Calculated properties

Nb₂Cr₂CN (space group P4mm) / DFT-r2SCAN / volume 11 Å³/atom
ZrC (zirconium(IV) carbide) (space group P6₃mc), initial structure: P63mc, variant 1 / MACE-MPA-0 (machine-learned potential) / volume 16 Å³/atom; vs expt.: ZrC (Fm-3m): volume 12.98 Å³/atom (298 K, diffraction)
BaPbO3 (space group Imma), -0.5% uniaxial strain along [100] / DFT-r2SCAN (remark: doubtful: the gap is so narrow that the bands may be inverted) / mean electron mass 0.53 m_e
ordered In₀.₈Ga₀.₂As (space group R3m), at 4 gigapascals / r2SCAN+rVV10 / volume 26 Å³/atom
AlB2Sb2P (space group P3m1) / revTPSS (remark: doubtful: it includes the strain energy of another functional's geometry) / energy of formation 0.3 eV/atom
CuPH₄ (space group Cmmm), at 4 gigapascals / DFT (LDA) / density of states at the Fermi level 0.151 states/eV per atom
MnFe₂Pd (space group P6̄m2) / DFT-PBE (remark: doubtful) / Drude plasma energy (along c) 3.829 eV / resistivity times mean free path, ρλ (mean over directions) 6.871 10⁻¹⁶ Ω m² / resistivity times mean free path, ρλ (in the basal plane) 6.213 10⁻¹⁶ Ω m² / resistivity times mean free path, ρλ (along c) 8.717 10⁻¹⁶ Ω m²
Hf₃AlC₂ MAX phase / MACE-MPA-0 (machine-learned potential) (remark: without LO-TO splitting) / top optical phonon 576 cm-1
ordered GaAs₀.₈Sb₀.₂ (space group Cm) / MACE-MPA-0 (machine-learned potential) / lowest optical phonon at the zone centre (negative if imaginary) 55.93 cm⁻¹
AgCrS₂ (silver chromium disulfide) (space group R3m), uniaxial strain ε = +2% along [0001] / PET-OMat-S (machine-learned potential) / energy relative to the unstrained cell 2.428 meV/atom / uniaxial stress, positive in tension 2.105 GPa
w-boron nitride / GW (G0W0 from PBE) / calculated band gap 6.8 eV; vs expt.: BN (hexagonal, P63/mmc): band gap 6.0 eV (direct)
Cs₂TiCl₆ (cesium titanium(IV) chloride) (space group Fm3̄m) / MACE-MPA-0 (machine-learned potential) / shear modulus (Hill average) 4.28 GPa / Young's modulus (Hill average) 10.71 GPa / elastic constant C11 11.84 GPa / elastic constant C12 4.81 GPa / elastic constant C44 4.89 GPa / Poisson's ratio (Hill average) 0.250